crystal; space group; system; theory; remark; result; measured
HfPt3Se8; -; 2D form, +2.4% biaxial strain in its plane; PBEsol; -; "energy relative to the unstrained cell 9.810 meV/atom; mean in-plane stress, positive in tension 1.756 N/m"; -
gallium(III) antimonide (GaSb); P4/mmm; -; PBEsol; -; volume 23.1 Å³ per atom; -
BaAl2HfO6; P4/mmm; -; r2SCAN; doubtful; hole mass (harmonic mean over directions) 2.227 m_e; -
elpasolite caesium silver indium chloride; -; at 0.5 GPa; PBE; -; "lattice constant a 10.59 Å; density 3.925 g/cm³; mean distance to the nearest neighbour 2.814 Å; shortest distance from Cl to its first shell of neighbours 2.561 Å; longest distance from Cl to its first shell of neighbours 2.733 Å; change in volume -1.879 %"; Cs2AgInCl6 (cubic double perovskite (elpasolite), Fm-3m) at ambient pressure: a = 10.481 Å (powder XRD)
cubic perovskite sodium magnesium trifluoride; -; -; PBE; doubtful; hole mass (harmonic mean over directions) 2.707 m_e; -
rock-salt SrS; Fm-3m; -; r2SCAN; -; electron effective mass 0.42 electron masses; -
Pb2HfTiO6; P4mm; -0.8% biaxial strain in the (001) plane; PBE; -; "lattice constant a 3.997 Å; lattice constant c 8.692 Å; density 8.812 g/cm³; mean distance to the nearest neighbour 2.069 Å; shortest distance from O to its first shell of neighbours 1.779 Å; longest distance from O to its first shell of neighbours 2.054 Å"; -
AIS (AgInS2); I-42d; on the lattice of AgInSe2; LDA; -; lowest optical phonon at the zone centre (negative if imaginary) 45.72 cm⁻¹; -
InBN2; P3m1; -; MS2; -; "density of states within about 0.2 eV of the Fermi level 0.551 states/eV per atom; mean Fermi velocity 3.148 10⁵ m/s"; -
PtPdNi2Si4; Pm; +2% biaxial strain in the (010) plane; LDA; -; volume 13.2 Å³ per atom; -
HfSSe; P3m1; +2% biaxial strain in the (0001) plane; optB88-vdW; -; volume 24.7 Å³ per atom; -
SnGeC3; Cm; -; PBEsol; -; "density 6.263 g/cm³; mean distance to the nearest neighbour 1.813 Å; lattice constant a 10.30 Å; lattice constant b 3.243 Å; lattice constant c 8.032 Å; β of the conventional cell 116.0 °"; -